formula; symmetry; case; functional; remark; result; observed
PbGe₉; #44; -; GFN1-xTB (tight binding); -; "density of states within about 0.2 eV of the Fermi level 0.045 states/eV per atom; shear modulus (Hill average) 29.19 GPa; Young's modulus (Hill average) 76.13 GPa; Poisson's ratio (Hill average) 0.304; longitudinal speed of sound in a polycrystal 4.321 km/s; transverse speed of sound in a polycrystal 2.292 km/s"; -
t-zirconia; -; (001) in-plane biaxial strain of -2.4%; rigid-ion Morse (force field); doubtful; "energy relative to the unstrained cell 31.27 meV/atom; mean in-plane stress, positive in tension -19.75 GPa"; -
MoCoS₂Se₂; -; sheet, uniaxial strain of +3% in the sheet plane, transverse to the shortest primitive vector, no Poisson relaxation; GGA-PBEsol; -; net moment 0.16 μB per atom; -
ordered Sn₀.₇₅Ge₀.₂₅S₂; -; sheet, uniaxial strain of +3% parallel to the shortest primitive vector; r²SCAN; -; ionization potential 7.05 eV; -
lead selenide; -; sheet, isotropic in-plane strain of +2.4%; GGA-PBE; -; calculated band gap 1.35 eV; -
Al₂Ga₃InAs₆; #156; -; HSE06@PBE; -; calculated band gap 0.98 eV; -
fluorite-type bismuth dioxide; -; -; r²SCAN; -; "lattice constant a 5.458 Å; density 9.843 g/cm³; mean distance to the nearest neighbour 2.364 Å; shortest distance from Bi to another atom 2.364 Å"; -
BeLiAs; #129; +2% uniaxial strain parallel to [100]; LDA; -; lowest optical phonon at the zone centre (negative if imaginary) 113.5 cm⁻¹; -
Bi₄Sb₂Te₉; -; sheet, isotropic in-plane strain of -1%; PBE+D3; -; calculated band gap 0.93 eV; -
Ge2CO2; I-4m2; -; PBE+D3; -; lowest optical phonon at the zone centre (negative if imaginary) 168.1 cm⁻¹; -
cubic perovskite potassium germanium iodide; -; -; GGA-PBEsol; -; volume 38.8 Å³ per atom; -
L12 TiCo3; Pm-3m; -; PET-OMat-S (machine-learned potential); -; volume 11.4 Å³ per atom; volume 11.80 Å³/atom (diffraction)
ordered Sn₀.₇₅Ge₀.₂₅O; #12; -1.5% uniaxial strain parallel to [001]; rev-vdW-DF2; -; volume 17.0 Å³ per atom; -
Ni₆CoPt; #123; -; PET-OMat-S (machine-learned potential); -; energy of formation -0.03 eV per atom; -
MgLaHg2; Fm-3m; -1% uniaxial strain along [110]; GGA-PBE; -; "density 9.110 g/cm³; mean distance to the nearest neighbour 3.203 Å; shortest distance from La to its first shell of neighbours 3.217 Å; longest distance from La to its first shell of neighbours 3.225 Å; mean transverse strain 0.359 %"; -
PbSn₃Te₄; #221; -; PET-OMat-S (machine-learned potential); -; energy of formation -0.32 eV per atom; -
body-centered cubic molybdenum; -; -; GGA-PBE; -; volume 15.9 Å³ per atom; volume 15.59 Å³/atom (diffraction)
In₃NPAs; #156; -; PET-OMAD-S (machine-learned potential); -; bulk modulus 71 GPa; -
ordered Ga₁.₅Al₀.₅O₃; #8; +1.5% strain along the [001] axis, no transverse cell relaxation; SevenNet-0 (machine-learned potential); -; "energy relative to the unstrained cell 2.168 meV/atom; uniaxial stress, positive in tension 4.357 GPa"; -
Suzuki phase MnNa₆Cl₈; -; +3% uniaxial strain parallel to [110]; GGA-PBEsol; -; "density 2.254 g/cm³; mean distance to the nearest neighbour 2.660 Å; shortest distance from Mn to its first shell of neighbours 2.522 Å; longest distance from Mn to its first shell of neighbours 2.531 Å; mean transverse strain -0.785 %"; -
hexagonal-diamond Ge; P63/mmc; +1.2% biaxial strain in the (0001) plane; rev-vdW-DF2; without LO-TO splitting; top optical phonon 279 cm⁻¹; unstrained Ge (4-layer polytype, P63/mmc): highest zone-centre phonon 299 cm⁻¹ (powder, Raman)
SiPb; #119; -; GGA-PBE; -; "density 7.961 g/cm³; mean distance to the nearest neighbour 2.900 Å; lattice constant a 5.583 Å; lattice constant c 3.149 Å; mean distance from the Pb site to its 6 nearest neighbours 2.983 Å"; -
ordered Sn₀.₅Ge₀.₅Se; #99; -; rev-vdW-DF2; -; volume 25.9 Å³ per atom; -
Li2MnOF3; C2/m; -; PBE+U; -; volume 10.7 Å³ per atom; -
CuMn₃As₂; #99; -; GGA-PBEsol; -; net moment 1.11 μB per atom; -
ordered GaTe₀.₂₅Se₀.₇₅; #156; +1.5% uniaxial strain parallel to [11̄00]; PET-OMAD-S+D3(BJ) (machine-learned potential); -; "energy relative to the unstrained cell 1.278 meV/atom; uniaxial stress, positive in tension 1.126 GPa"; -
Ta3Nb4Ru7; P4mm; +1.5% biaxial strain in the (001) plane; GGA-PBE; -; "density of states within about 0.4 eV of the Fermi level 0.980 states/eV per atom; mean in-plane stress, positive in tension 3.642 GPa"; -
Pt2NiCuAl5; P3m1; at 3 GPa; RPBE; -; volume 16.7 Å³ per atom; -
ZrTiTe4; P-3m1; -; rev-vdW-DF2; -; energy of formation -0.80 eV per atom; -
Sc3NiO6; Cmc21; -; PBE+U; -; "lattice constant a 8.340 Å; lattice constant b 10.47 Å; lattice constant c 5.155 Å"; -
Nb₅Zr; #10; -0.75% uniaxial strain parallel to [010]; GGA-PBE; -; volume 18.8 Å³ per atom; -
platinum silicide; #221; -; PET-OMAD-S (machine-learned potential); -; "shear modulus (Hill average) 15.83 GPa; Young's modulus (Hill average) 46.20 GPa; energy relative to the Pnma structure 435.9 meV/atom; Poisson's ratio (Hill average) 0.460; longitudinal speed of sound in a polycrystal 4.026 km/s; transverse speed of sound in a polycrystal 1.102 km/s"; -